| compound | space group | system | theory | remark | result | experiment |
|---|---|---|---|---|---|---|
| PdAu7 | Fm-3m, no. 225 | - | Meep, on r2SCAN | - | contrast of the mask's dense lines 98.5 %; mask's difference in best focus between two pitches 6.5 nm | - |
| Ba4In2N | I41/amd | - | r²SCAN | the magnetic order is undecided | net magnetic moment 0.11 μB/atom | - |
| calcite-type VBO3 | R-3c, no. 167 | temperature: 300, grain: 50 | Boltzmann equation in PET-OMat, on a structure that the potential relaxed and DFT didn't | without scattering by spins | lattice thermal conductivity along b at 300 K by the Boltzmann equation in a learned potential 31.75 W/(m K); lattice thermal conductivity along c at 300 K by the Boltzmann equation in a learned potential 29.32 W/(m K); mean lattice thermal conductivity in grains of 50 nm at 300 K by the Boltzmann equation in a learned potential 16.46 W/(m K) | - |
| ZrZnGa2 | P4/mmm, no. 123 | - | r²SCAN | - | product of λ and the phonons' mean square energy in r2SCAN, with any correction for spin-orbit coupling 97 meV²; logarithmic mean energy of the phonons that couple 18.3 meV | - |
| Ag2CdSiSeS3 | Pmn21, no. 31 | - | r2SCAN+rVV10 | - | density 4.86 g/cm³; energy above competing phases 16 meV/atom; cohesive energy 3.57 eV/atom | - |
| GeV3O9 | Cc, no. 9 | - | r2SCAN+U | - | density 3.24 g/cm³; energy above competing phases 56 meV/atom | - |
| Cu2ZnGeSe2S2 | Pmn21, no. 31 | - | DD-RSH-CAM with spin-orbit coupling | - | calculated band gap 1.97 eV | Cu2ZnGeSe2S2 (alloy, I-4): band gap = 1.69 eV (film, external quantum efficiency edge) |
| γ-FeO(OH) | Cmc21 | - | r2SCAN+U | - | net magnetic moment 0.00 μB/atom | - |
| Li2NiGa | F-43m | compare: mixture | RPBE against the same mixture relaxed again | - | energy in RPBE above the mixture of its competing phases -6 meV per atom | - |
| CuHgInTe3 | Cm | - | r²SCAN | - | electronic permittivity by r2SCAN 12.95 | - |
| η-Fe2C | - | - | r2SCAN+rVV10 | - | volume 9.4 Å³/atom | - |
| Cu5Si | P-62m | (10-10) surface | r²SCAN | - | work function 4.71 eV | - |